Au4Sn5 [R3m]
functional: PBEsol
heat of formation: -0.16 eV per atom

HfCuGeAs [P4/nmm]
functional: PBEsol
phonon-limited electrical resistivity at 300 K in the lowest-resistivity direction: 11.58 μΩ-cm
resistivity anisotropy ρ_max/ρ_min: 5.07
resistivity of a square wire of width 8 nm at 300 K: 49.6 μΩ-cm

Rb₂Pt [Fm-3m]
functional: r2SCAN
heat of formation: -0.02 eV per atom

2H-LiNbSe₂
functional: r2SCAN
static relative permittivity: 16.0

antifluorite Mg₂Ge [Fm-3m]
functional: r2SCAN+rVV10
min. optical phonon freq. (Γ point): 223 cm⁻¹
highest phonon frequency at Γ with the non-analytical term correction: 272 cm⁻¹

UOBr₄ [I4/m]
functional: r2SCAN+D4
volume: 31.2 Å^3/atom

RbCuCdI6 [P2]
functional: r2SCAN+rVV10
volume: 41.7 Å^3/atom

Zr2InN [P63/mmc]
functional: r2SCAN
density: 7.39 g/cm3
atomisation energy per atom: 5.86 eV per atom
density of states at the Fermi level: 0.393 per eV per atom
experiment: density 7.53 g/cm³ (hexagonal, X-ray density)

RbPd4S2 [Cmmm]
functional: r2SCAN+rVV10
volume: 19.3 Å^3/atom

ordered NaBeAs₀.₅P₀.₅ [P4mm]
functional: r2SCAN
total magnetic moment per atom: 0.00 Bohr magnetons per atom

Tl₃BS₃ [P2₁/m]
functional: r2SCAN+rVV10
conduction-band effective mass: 0.31 m_0

ThSi2-type BaGe₂
functional: r2SCAN, for the best-conducting or the mean polarisation
remark: above a zero of ε1 at 0.59 eV that is too damped to count
lowest plasmon energy for the most conductive or the average polarisation: 11.74 eV

KSrSb [P4/nmm]
functional: r2SCAN, of the electrons alone, at long wavelengths
real part of the refractive index: 2.682
n_max − n_min: 0.144

Ba2Au5Al5 [Amm2]
functional: r2SCAN
volume: 21.4 Å^3/atom

Li₂Si₄O₉ [R3]
functional: r2SCAN
ε_∞: 2.16

ordered Ba₀.₅Ca₀.₅CO₃ [R32]
functional: r2SCAN
r2SCAN electronic dielectric constant: 2.65

chalcopyrite CuInTe₂
functional: r2SCAN
volume: 30.3 Å^3/atom
experiment: volume 29.33 Å³/atom (diffraction)

SnICl [Pmn2₁]
functional: G0W0 with spin-orbit coupling
calculated energy band gap: 3.32 eV

NaPtSb [F-43m]
functional: the learned potential PET-MAD, at its own relaxed structure and not DFT's
volume V after geometry optimisation with a machine-learned force field: 22.03 Å^3/atom
MLFF-predicted E_form after MLFF relaxation: -0.369 eV per atom
machine-learned force field energy above the hull of competing phases at MLFF-optimised geometries: 208 meV/atom

LiPaP₂ [P2₁/c]
functional: r2SCAN+rVV10
volume: 19.1 Å^3/atom

Pt₃InH [Pm-3m]
functional: r2SCAN
total magnetic moment per atom: 0.00 Bohr magnetons per atom

Pb₂Ti₃O₈ [C2/m]
functional: r2SCAN+rVV10
total magnetic moment per atom: 0.00 Bohr magnetons per atom

K2In2SnO6 [C2/m]
functional: derived from HSE06 and from r2SCAN's bands fitted to HSE06's (with spin-orbit coupling)
calculated fundamental gap including spin–orbit effects: 3.86 eV

CsOs₃O₉ [P6/mmm]
functional: r2SCAN
heat of formation: -1.29 eV per atom